{"formula": "MnFeO3", "sg": "Ibca, orthorhombic", "xc": "r2SCAN+U", "atomic volume [Å³/atom]": 11}
{"formula": "SrP2O6", "sg": "C2221, orthorhombic", "measured": "SrP2O6 (P21/c): volume = 13.76 Å³/atom (diffraction)", "xc": "DFT-r2SCAN", "atomic volume [Å³/atom]": 14}
{"formula": "PrInN2", "sg": "Pna21, orthorhombic", "xc": "DFT-r2SCAN", "atomic volume [Å³/atom]": 18}
{"formula": "Lu4MnS7", "sg": "Cm, monoclinic", "xc": "DFT-r2SCAN", "atomic volume [Å³/atom]": 21}
{"formula": "Li3SbO4", "sg": "P2/c", "measured": "volume = 9.49 Å³/atom (293 K, diffraction)", "xc": "DFT-r2SCAN", "atomic volume [Å³/atom]": 9}
{"formula": "ordered Cs0.5Li0.5Sn", "sg": "Fd-3m, cubic", "xc": "DFT-r2SCAN", "atomic volume [Å³/atom]": 38}
{"formula": "CaAg3Ge2", "sg": "Imma, orthorhombic", "xc": "DFT-r2SCAN", "atomic volume [Å³/atom]": 20}
{"formula": "V3AlC", "sg": "Pm-3m, cubic", "xc": "DFT-r2SCAN", "atomic volume [Å³/atom]": 13}
{"formula": "Ti3Fe17", "sg": "I4/mcm", "xc": "DFT-r2SCAN", "atomic volume [Å³/atom]": 13}
{"formula": "FeVO3", "sg": "R3c", "xc": "r2SCAN+U", "atomic volume [Å³/atom]": 10}
{"formula": "KFeCoAs2", "sg": "I-4m2, tetragonal", "xc": "DFT-r2SCAN", "atomic volume [Å³/atom]": 21}
{"formula": "MnFeBeSi", "sg": "F-43m", "case": "no spin", "xc": "DFT-r2SCAN", "atomic volume [Å³/atom]": 10}